We ran HSE06 hybrid DFT on a Cu substitutional on vanadium (Cu_V) in Rh3V (Pm-3m) (1-in-8 replacement) and found that its ΔE_sub is 2.06 eV.
When Rh2As2TeSe (P21) is calculated with BEEF-vdW, the heat of formation is -0.46 eV per atom.
We ran r2SCAN meta-GGA on AlV8(110) surface (I4/mmm) (film 18.9 angstroms in thickness) and found that its mean nearest-neighbour distance is 2.521 Å, its film thickness t from the outermost nuclear positions is 16.89 Å and its minimum interatomic distance is 2.446 Å.
We ran HSE06+D3(BJ) on a sheet of CuSO4 (P21/m) (2 layers) (remark: not the ground state) and found that its ionization energy is 9.07 eV.
We ran r2SCAN meta-GGA on Cu2HfSc3(110) surface (P4/mmm) (film 4.5 angstroms in thickness) and found that its E_vac − EF is 3.28 eV.
When the neutral Sr self-interstitial (Sr_i) in Ti2Mg2SrO7 (Imm2) (24-atom simulation cell) is calculated with DD-r²SCANH (remark: doubtful: the moment doesn't fit the electron count, so bands are partly filled on this k-mesh), the calculated widest DOS gap near the Fermi level EF is 3.356 eV, the calculated energy separation between the highest filled and lowest empty states is 0.000 eV, the net spin magnetisation per cell is 1 μ_B and the largest local spin magnetic moment μ_spin is 0.404 μ_B.
When a Ni substitutional on Ge (Ni_Ge) in Co7Zr4Ge6 (Im-3m) (1-in-12 replacement) is calculated with r2SCAN meta-GGA, the ΔE_sub is 1.52 eV.
When Cd substituting for In in CuInSnS4 (Imma) (1 in 4) is calculated with MGGAC, the calculated widest DOS gap near the Fermi level EF is 1.001 eV and the calculated energy separation between the highest filled and lowest empty states is 0.000 eV. Experiment gives undoped CuInSnS4 (alloy, Fd-3m) a band gap of 1.58 eV (80 K, photoluminescence).
We ran DFT-LDA on an isolated sheet of FeSr2O3Br (P4/nmm) (1-layer) and found that its density of states within about 0.2 eV of the Fermi energy is 0.368 states/eV per atom, its degree of spin polarisation around EF is -75.08 % and its largest local spin magnetic moment μ_spin is 3.452 μ_B.
When a neutral missing Mo atom (Va_Mo) (site 2 of 3) in Mo5V4 (C2/m) (36-atom simulation cell) is calculated with r2SCAN meta-GGA, the avg. 1NN radial relaxation around the defect (+ outward, − inward) is -0.053 Å and the largest atomic shift in the host crystal is 0.080 Å.
We ran DFT (PBEsol) on Co3Ta2 (Fdd2) and found that its atomic volume is 13.0 Å³/atom.
We ran DFT (PBEsol) on GaV4Ge(110) surface (P4/mmm) (film 8.9 angstroms in thickness) and found that its total magnetic moment per atom is 0.33 μB per atom.